With HSE06@PBE, we obtain for Cd4Zn2SSe5 (P3m1) (-0.5% biaxial strain in the (0001) plane) a calculated band gap of 1.5 eV.
With Tersoff (force field), we obtain for SiGe (#11) (+2% equibiaxial strain in (001)) an energy relative to the unstrained cell of 9.690 meV/atom and a mean in-plane stress, positive in tension of 3.538 GPa.
Calculations on GaMg3C (#221) with PET-MAD-S 1.6 (machine-learned potential) yield a bulk modulus of 72 GPa.
Calculations on ZrPtS2Se2 (P2/m) with B3LYP yield a calculated band gap of 1.4 eV.
With PET-OMat-S (machine-learned potential), we obtain for In4BAlAs5P (#8) a lowest optical phonon at the zone centre (negative if imaginary) of 42.29 cm⁻¹.
Calculations on Al2InNiBe2 (#6) (under 12 GPa pressure) with DFT (PBE) yield a volume of 13 Å³/atom.
Calculations on GeSc2Se2Te2 (#5) (C2-ordered) with r²SCAN0 (remark: doubtful: it includes the strain energy of another functional's geometry) yield an energy relative to the Imm2 order of -10.94 meV/atom.
Calculations on ZrO2 (P42/nmc) with PBEsol+U (remark: doubtful) yield a hole mass (harmonic mean over directions) of 1.546 m_e.
With DFT (PBEsol), we obtain for Ga2InSc2Al2N7 (#44) a volume of 10 Å³/atom.
Calculations on Al2PSb (#123) with DFT (r2SCAN) yield a bulk modulus of 81 GPa.
Calculations on half-Heusler NiScSb with DFT (PBEsol) yield a volume of 18 Å³/atom.
With DFT (PBEsol), we obtain for monteponite (cadmium oxide) (under 12 GPa pressure) a volume of 12 Å³/atom. Experimentally, CdO (Fm-3m) at ambient pressure has a volume of 12.94 Å³/atom (diffraction).
With DFT (PBEsol), we obtain for GaInP2 (#156) (-1% strain applied along the [0001] axis) a volume of 23 Å³/atom.
With rev-vdW-DF2, we obtain for HfSSe (#12) a calculated band gap of 0.6 eV.
With DFT (PBE), we obtain for iron monoboride (#62) (-3% strain applied along the [100] axis) a density of states within about 0.2 eV of the Fermi level of 0.799 states/eV per atom, a spin polarisation near the Fermi level of -78.81 % and a largest spin moment on one atom of 1.138 μB. Experiment gives unstrained FeB (Pnma) an ordered moment of 1.1 μB (for Fe, 4 K, magnetisation).
Calculations on VNb2TaO8 (Pm) with DFT (PBEsol) yield a formation energy of -2.7 eV/atom.